Q: What does PET-OMAD-S+D3(BJ) (machine-learned potential) give for As2STe2 in R3m?
A: The lowest Γ-point phonon frequency excluding acoustic modes (imaginary reported as negative) is 54.84 cm^-1.

Q: What does LDA give for WMo3S12 in Pm?
A: The conduction-band effective mass is 2.37 mₑ.

Q: What does LDA give for ordered PbZr0.5Ti0.5O3 in Pmm2 (remark: doubtful: the cell's symmetry or starting geometry may have kept it from a lower structure)?
A: The conduction-band effective mass is 0.87 mₑ.

Q: What does PBE give for GaAl2PAs2 in P3m1 (remark: doubtful)?
A: The average high-frequency dielectric constant is 10.26 and the orientationally averaged refractive index in the long-wavelength limit is 3.202.

Task: estimate the PBEsol result for NbPS in Immm (+1% uniaxial strain along [100]).
Answer: N(E) within ~0.2 eV of EF 0.587 states/eV per atom, energy difference ΔE with respect to the unstrained lattice 0.639 meV per atom and σ_uniaxial (tensile > 0) 1.469 GPa

Q: What does PET-OMat-S (machine-learned potential) give for FeCo2PtB4 in Pm (remark: without LO-TO splitting)?
A: The highest optical phonon frequency at Γ is 673 cm^-1.

Q: What does PET-OMat-S (machine-learned potential) give for TiWAs2 in Imm2 (+0.5% biaxial strain in the (010) plane)?
A: The lowest Γ-point phonon frequency excluding acoustic modes (imaginary reported as negative) is 137.5 cm^-1.

Q: What does AM05 give for Ca3AsSb in Pm-3m?
A: The heat of formation is -0.88 eV/atom.

Q: What does rVV10 give for GeBi2Sb2Te7 in P3m1?
A: The heat of formation is -0.16 eV/atom.

Task: estimate the PBEsol result for ScGaAlN3 in P3m1.
Answer: hole effective mass (harmonic mean over directions) 0.677 mₑ, G_VRH 142.6 GPa, E_VRH 354.9 GPa, stiffness matrix element C11 469.3 GPa and stiffness matrix element C12 131.7 GPa

Q: What does PBE give for InB4Sb5 in R3m?
A: The volume is 21.9 A^3/atom.

Q: What does PBE give for a sheet of WTe2?
A: The lattice parameter along the a axis is 3.507 Å, the unit-cell parameter b is 6.319 Å, the mean nearest-neighbour (NN) spacing is 2.769 Å and the vertical height h between the lowest and highest atoms is 4.217 Å.

Q: What does LDA give for MgMn3S4 in P-4m2?
A: The hole effective mass (harmonic mean over directions) is 1.728 mₑ and the maximum atom-resolved spin moment is 4.242 μ_B.

Q: What does PBE give for Ta2MoN3 in P-6 (on the lattice of Ta2NbN3)?
A: The N(E) within ~0.2 eV of EF is 0.446 states/eV per atom.

Task: estimate the PBE result for B1 ZrN (at 7.5 GPa).
Answer: N(E) within ~0.2 eV of EF 0.330 states/eV per atom, avg. Fermi velocity vF 10.24 10⁵ m/s, Drude plasma energy ħω_p averaged over directions 8.877 eV and direction-averaged ρλ 6.628 10⁻¹⁶ Ω m²
Experimentally, ZrN (Fm-3m) has a plasma energy of 8.08 eV (film, Drude-Lorentz fit to a published dielectric function).

Task: estimate the PBE result for K2HF in P4/mmm.
Answer: average high-frequency dielectric constant 2.349, orientationally averaged refractive index in the long-wavelength limit 1.532 and Δn (ne − no) -0.009